tetragonal PtZn3 (I4/mmm) by HSE03+SOC → electronic density of states near the Fermi level (within about 0.2 eV) 0.189 states/eV per atom, ⟨vF⟩ 10.41 10⁵ m/s
hexagonal zirconium dialuminide (P6/mmm), uniaxial ε_[1-100] = -4.5%, ε⊥ = 0 by vdW-DF3-opt2 → electronic density of states near the Fermi level (within about 0.2 eV) 0.365 states/eV per atom, ⟨vF⟩ 6.509 10⁵ m/s, strain energy per atom 26.54 meV atom⁻¹, uniaxial stress σ (positive in tension) -11.51 GPa
orthorhombic HfTi5In2 (Cmmm) by r2SCAN meta-GGA → formation enthalpy -0.16 eV/atom
trigonal Pt5S3Se5Te2 (P3m1), P = 8 GPa by optB86b-vdW → electronic density of states near the Fermi level (within about 0.4 eV) 0.295 states/eV per atom
scheelite lanthanum niobate, +0.8% equibiaxial strain in (001) by HSE06 hybrid DFT → calculated minimum direct energy gap 5.897 eV, strain energy per atom 1.377 meV atom⁻¹, mean in-plane normal stress in the tension-positive convention 1.930 GPa [lab value: unstrained LaNbO4 (monoclinic fergusonite, C2/c): band gap 4.35 eV (powder, UV-vis diffuse reflectance)]
tetragonal CoPt8 (I4/mmm), +1.5% equibiaxial strain in (001) by PBEsol+DMFT → largest long-lived d-shell local moment in the paramagnetic state 1.826 μB, max. instantaneous d moment 2.021 μB
hexagonal Cs3AgO (P63/mmc) by r2SCAN meta-GGA → crystallographic density Dx 4.270 g/cm^3, average distance from each atom to its closest neighbor 3.065 Å, lattice parameter a 8.092 Å, c lattice constant 7.167 Å, mean separation ⟨d⟩ between silver and its 12 closest neighbors 4.208 Å
trigonal Ge2Si (P-3m1) by sX-LDA → calculated band gap 0.60 eV
orthorhombic In3AlAs4 (Pmm2) by MACE-MPA-0 (machine-learned potential) (remark: without LO-TO splitting) → highest phonon wavenumber at q = 0 (without LO–TO splitting) 330 1/cm
tetragonal Hg2AgInSe4 (I-42m) by DFT (PBEsol) → Voigt–Reuss–Hill shear modulus 14.39 GPa, Young's modulus (Voigt–Reuss–Hill average) 39.58 GPa, C11 63.64 GPa, C12 47.68 GPa, C13 47.45 GPa, C33 62.82 GPa
cubic perovskite strontium metasilicate by RS-DDH → calculated band gap 5.38 eV
FePTe (P21/c) by DFT (PBEsol) (remark: without LO-TO splitting) → highest phonon wavenumber at q = 0 (without LO–TO splitting) 443 1/cm
tetragonal HfTe (I41md) by optB86b-vdW (remark: without LO-TO splitting) → highest phonon wavenumber at q = 0 (without LO–TO splitting) 185 1/cm
cubic HfRu2Ge (Fm-3m) by DFT (PBEsol) (remark: without LO-TO splitting) → highest phonon wavenumber at q = 0 (without LO–TO splitting) 232 1/cm
Sn2TiTe6 (P-3m1) by r2SCAN+D3(BJ) → formation enthalpy -0.34 eV/atom
tetragonal Sr3Sc2O6 (I4/mmm) by G0W0+BSE → ground-state direct-exciton binding energy 0.722 eV, n at 589 nm including e–h interaction 1.976